compound; space group; system; method; remark; result; lab value
Zn2VO4; Fd-3m; -; DFT (r2SCAN); -; magnetic moment per atom 0.14 μB per atom; -
WMo8; I4/mmm; +3.6% equibiaxial strain in (100); hybrid DFT (HSE06); -; volume 16.2 Å^3/atom; -
ordered Ba0.5Sr0.5O2; Cmmm; (100) biaxial strain, ε∥ = +1%, ε⊥ = 0; r2SCAN+D4; without LO-TO splitting; top zone-centre optical mode 921 cm-1; -
ZrSn2S5Se; P3m1; +0.8% equibiaxial strain in (0001); SCAN+rVV10; -; calculated direct band gap 1.528 eV; -
Sr2Cu; I4/mcm; -; hybrid DFT (HSE06); -; calculated band gap 0.00 eV; -
BaPdRhGe2; I-4m2; -; hybrid DFT (HSE06); -; electronic DOS in a window of about ±0.2 eV centered on the Fermi energy 0.490 states/eV per atom; -
hexagonal triberyllium dinitride; -; +1.2% equibiaxial strain in (0001); hybrid DFT (HSE06); -; "calculated direct band gap 6.071 eV; E(ε) − E(0) 3.595 meV/atom; average in-plane stress (tensile positive) 6.967 GPa"; Be3N2 (Ia-3): band gap 3.8 eV (film, ellipsometry)
YCo2NiB; P4/mmm; on the lattice of YRh2NiB; hybrid DFT (HSE06); -; calculated band gap 0.00 eV; -
strontium hexafluoroplumbate(IV) (SrPbF6); R-3; +6.75% [1-100]/[11-20] shear strain; DFT (r2SCAN); without LO-TO splitting; top zone-centre optical mode 552 cm-1; -
MgTiIrRh; F-43m; -; BEEF-vdW; -; Debye temperature from elastic constants 398.4 K; -
ordered In0.25Ga0.75P; P3m1; -3.6% equibiaxial strain in (10-10); PET-OMat-S (machine-learned potential); -; volume 21.2 Å^3/atom; -
TaNi6Cd; P4/mmm; -; DFT (r2SCAN); -; volume 12.2 Å^3/atom; -
TiNbVBi; I4/mmm; -1% equibiaxial strain in (100); PET-OMAD-S (machine-learned potential); without LO-TO splitting; top zone-centre optical mode 243 cm-1; -
Mn2CoSn; F-43m; +2.4% uniaxial strain along [111], other dimensions held; WC; -; magnetic moment per atom 1.96 μB per atom; unstrained Mn2CoSn (F-43m): saturation moment per atom 0.745 μB (polycrystal, 5 K, SQUID)
indium monochloride (InCl); Cmcm; +0.75% equibiaxial strain in (001); hybrid DFT (HSE06); -; calculated band gap 1.74 eV; -
Hf2TiSi6; C222; -; AM05; -; electronic DOS in a window of about ±0.2 eV centered on the Fermi energy 0.387 states/eV per atom; -